Computed values

formula, symmetry, system, theory, computed smallest direct gap [eV], expt.
ordered Mg0.5Zn0.5O, P4/mmm, -1% uniaxial strain along [100], GW (G0W0 from PBE), 4.992, "Mg0.5Zn0.5O (alloy, P63mc): band gap = 4.5 eV (film)"
Ga4Al2P5As, Cm, "+2% biaxial strain in the (001) plane, other dimensions held", HSE06@PBE, 1.970, -
Y2GeSnO7, Cm, -, optB88-vdW, 3.346, -
ordered MoS1.5Se0.5, P3m1, -, r2SCAN+D3(BJ), 1.343, -
WMo3S4Te4, Pm, "+3% biaxial strain in the (001) plane, other dimensions held", PBE, 0.954, -
TiGe3Si2N8, Pm, -, LDA, 2.245, -
MgCdSn2O6, Cm, "-3% uniaxial strain along [100], other dimensions held", r2SCAN, 1.889, -
AlNbO4, P21, -, PBEsol+U, 2.621, -